In the lab, Cs2SnCl6 (Fm-3m) shows a highest zone-centre phonon of 308 cm⁻¹ (vacancy-ordered double perovskite, powder, Raman spectroscopy). PBEsol gives vacancy-ordered double perovskite Cs₂SnCl₆ (remark: without LO-TO splitting) a highest-frequency Γ mode without LO–TO splitting of 292 cm⁻¹.
When CdTe (F-43m) is measured, a = 6.44 Å (zincblende (B3)) and the density is 5.87 g/cm³ (cubic, 300 K). PBEsol predicts that zincblende CdTe (#216) has a lattice parameter along the a axis of 6.501 Å, a density of 5.801 g/cm3 and a ⟨dNN⟩ of 2.815 Å.
PET-MAD-S 1.6 (machine-learned potential) predicts that AuCu₂In (#164) has an elastic tensor component C44 of 55.17 GPa, a VRH Poisson's ratio of 0.389, a vL (polycrystal) of 3.485 km s⁻¹, a polycrystalline shear wave velocity of 1.483 km s⁻¹ and a θD from the mean sound velocity of 197.5 K.
revPBE predicts that GaBNP (#156) (under biaxial strain of +1.5% in the (0001) plane) has a calculated bandgap of 0.50 eV.
r²SCAN predicts that NbMo₃ (#123) has a volume of 16.1 Å^3/atom.
Measurements on unstrained CaZn2P2 (trigonal P-3m1 Zintl phase) find a = 4.038, c = 6.836 Å (powder X-ray diffraction refinement). PBEsol gives CaZn₂P₂ (#164) (uniaxially strained by -3% along [0001]) a lattice parameter along the a axis of 4.010 Å, a unit-cell parameter c of 6.530 Å, a density of 4.251 g/cm3, a ⟨dNN⟩ of 2.505 Å, a shortest P nearest-neighbour distance of 2.415 Å and a largest P–ligand distance in the first coordination shell of 2.464 Å.
PBEsol predicts that GaAlSb₂ (#115) has a conduction-band effective mass of 0.11 m₀.
PBEsol predicts that AlB₂N₂P (#156) (under biaxial strain of -1.5% in the (0001) plane) (remark: without LO-TO splitting) has a highest-frequency Γ mode without LO–TO splitting of 1041 cm⁻¹.
In experiments on AlN (2H, P63mc) at ambient pressure, the band gap is 6.2 eV (300 K). GW (G0W0 from PBE) predicts that wurtzite AlN (#186) (at a pressure of 3 GPa) has a calculated smallest direct gap of 5.792 eV.
LDA (VWN) gives Pb₂CdSTe₂ (#164) a calculated bandgap of 0.19 eV.
PBEsol predicts that TaNbC (#156) (remark: without LO-TO splitting) has a highest-frequency Γ mode without LO–TO splitting of 650 cm⁻¹.
LDA predicts that cubic Rb2GeF6 (Fm-3m) has an enthalpy of formation of -3.06 eV/atom.
r2SCAN+rVV10 gives perovskite KMgF₃ (#221) (ε_biax = +2.4% in the (001) plane, all other strains zero) a calculated smallest direct gap of 8.311 eV.
Experiment gives ZnSe (P63mc) a volume of 22.39 Å³/atom (diffraction). PBEsol gives wurtzite ZnSe a volume of 22.4 Å^3/atom.
GW (G0W0 from PBE) gives brucite MgH₂O₂ (#164) (at a pressure of 6 GPa) a calculated bandgap of 8.11 eV.
PBEsol predicts that B2 MgTl (#221) has a DOS within ~0.2 eV of EF of 0.376 states/eV per atom, an average Fermi velocity of 13.22 10⁵ m/s, an arithmetic mean of the Voigt and Reuss shear moduli of 6.04 GPa, a Hill-averaged Young's modulus of 17.25 GPa, an elastic tensor component C11 of 43.68 GPa and an elastic tensor component C12 of 37.76 GPa.
MACE-MPA-0 (machine-learned potential) gives hexagonal La₂O₂S (under biaxial strain of +1.6% in the (0001) plane) a strain-induced change in total energy of 4.767 meV per atom and an average in-plane stress (σxx + σyy)/2 (tensile > 0) of 2.322 GPa.
LDA predicts that SrRh₂P₂ (#139) has a volume of 17.5 Å^3/atom.
PET-OMat-S (machine-learned potential) gives TiNbCN (I41md) a lowest Γ-point phonon frequency excluding acoustic modes (imaginary reported as negative) of 164.1 cm⁻¹.
r²SCAN predicts that PdAg (#123) (lattice parameters set to PdZn values) has an average Fermi velocity of 6.278 10⁵ m/s.
PBEsol gives Ti3Pt (Pm-3n) a VRH Poisson's ratio of 0.337, a vL (polycrystal) of 5.303 km s⁻¹, a polycrystalline shear wave velocity of 2.628 km s⁻¹ and a θD from the mean sound velocity of 352.9 K.
r²SCAN predicts that InAl₂NAs₂ (#119) (ε_biax = +2% in the (001) plane, all other strains zero) has a strain-induced change in total energy of 10.11 meV per atom and an average in-plane stress (σxx + σyy)/2 (tensile > 0) of 4.142 GPa.
PET-OMAD-S (machine-learned potential) predicts that MgZnO₂ (#166) (uniaxially strained by +0.8% along [11̄00]) has a strain-induced change in total energy of 0.479 meV per atom and a uniaxial stress σ (positive in tension) of 1.959 GPa.
PET-OMat-S (machine-learned potential) predicts that hexagonal La2O3 (P-3m1) (-1.2% biaxial strain in the (0001) plane) has a strain-induced change in total energy of 3.280 meV per atom and an average in-plane stress (σxx + σyy)/2 (tensile > 0) of -2.660 GPa.
Experimentally, unstrained BN (cubic, F-43m) has a band gap of 6.4 eV. HSE06@PBE gives BN (F-43m) (-4.5% biaxial strain in the (001) plane) a calculated bandgap of 5.30 eV.
LDA gives Ti₂SnC MAX phase a volume of 14.3 Å^3/atom.
Measurements on Nb3Sb (Pm-3n) find a volume of 18.24 Å³/atom (diffraction). LDA predicts that Nb3Sb (Pm-3n) has a volume of 17.8 Å^3/atom.
PBE gives Zr2N2S (P-3m1) (+1% biaxial strain in the (0001) plane) a harmonic average of the effective mass of holes over crystal directions of 0.426 m₀, a strain-induced change in total energy of 2.921 meV per atom and an average in-plane stress (σxx + σyy)/2 (tensile > 0) of 3.087 GPa.
r²SCAN gives antiperovskite K₃AuO (under biaxial strain of -0.5% in the (001) plane) a strain-induced change in total energy of 0.350 meV per atom and an average in-plane stress (σxx + σyy)/2 (tensile > 0) of -0.282 GPa.
Measurements on Li2O (Fm-3m) at ambient pressure find a band gap of 8.0 eV (single crystal). LDA predicts that alpha-Li₂O (at a pressure of 5 GPa) has a calculated bandgap of 4.94 eV.
When CdS (hexagonal, P63mc) is measured, the Poisson's ratio is 0.38 (polycrystal, 293 K) and the Debye temperature is 215 K. When CdS (hexagonal, point group 6mm, P63mc) is measured, the longitudinal speed of sound is 4500 m/s (single crystal, extensional mode). When CdS (wurtzite, P63mc) is measured, the transverse speed of sound is 1.84 km/s. AM05 predicts that zinc-blende CdS (F-43m) has a VRH Poisson's ratio of 0.355, a vL (polycrystal) of 4.181 km s⁻¹, a polycrystalline shear wave velocity of 1.983 km s⁻¹ and a θD from the mean sound velocity of 226.9 K.
PBEsol predicts that NaSbF₆ (#225) (uniaxial strain ∥ [111]: +3%, transverse dimensions constant) has a strain-induced change in total energy of 0.183 meV per atom and a uniaxial stress σ (positive in tension) of 0.705 GPa.